{"compound": "Li4O6RhSi", "space_group": "C2", "method": "r²SCAN", "volume per atom [Å^3/atom]": 8.3}
{"compound": "CrMnTi", "space_group": "Imma", "method": "r²SCAN", "volume per atom [Å^3/atom]": 13.3}
{"compound": "YRuF6", "space_group": "R-3", "method": "r²SCAN", "volume per atom [Å^3/atom]": 15.3}
{"compound": "V2GaGe2", "space_group": "Cmce", "method": "r²SCAN", "volume per atom [Å^3/atom]": 15.0}
{"compound": "InPt3", "space_group": "P6_3/mmc", "method": "r²SCAN", "volume per atom [Å^3/atom]": 16.3, "experiment": "InPt3 (Pm-3m): volume = 15.86 Å³/atom (diffraction)"}
{"compound": "RbK2PbCl5", "space_group": "Immm", "method": "r2SCAN+rVV10", "volume per atom [Å^3/atom]": 34.7}
{"compound": "K2O3Th", "space_group": "C2/m", "method": "r²SCAN", "volume per atom [Å^3/atom]": 18.6}
{"compound": "lithium sulphate", "space_group": "Cmcm", "method": "r²SCAN", "volume per atom [Å^3/atom]": 9.7, "experiment": "Li2SO4 (P21/c): volume = 11.70 Å³/atom (diffraction)"}
{"compound": "C4H4N4O", "space_group": "P21/c", "method": "r2SCAN+rVV10", "volume per atom [Å^3/atom]": 10.7, "experiment": "volume = 11.82 Å³/atom (293 K, diffraction)"}
{"compound": "Al5La2Pt3", "space_group": "Ibam", "method": "r²SCAN", "volume per atom [Å^3/atom]": 19.6}
{"compound": "La3ScSe6", "space_group": "Cmc2_1", "method": "r2SCAN+rVV10", "volume per atom [Å^3/atom]": 30.0}
{"compound": "BaF22Sb2Xe5", "space_group": "Fmmm", "method": "r²SCAN", "volume per atom [Å^3/atom]": 19.3}
{"compound": "Al2IrMn", "space_group": "I4/mmm", "method": "r²SCAN", "volume per atom [Å^3/atom]": 13.7}
{"compound": "Na3Sr2PdO6", "space_group": "C2/m", "method": "r²SCAN", "volume per atom [Å^3/atom]": 14.0}
{"compound": "La2SrZn", "space_group": "P4/mmm", "method": "r²SCAN", "volume per atom [Å^3/atom]": 37.1}
{"compound": "Na2FeIrO6", "space_group": "Cm", "method": "r2SCAN+U", "volume per atom [Å^3/atom]": 10.9}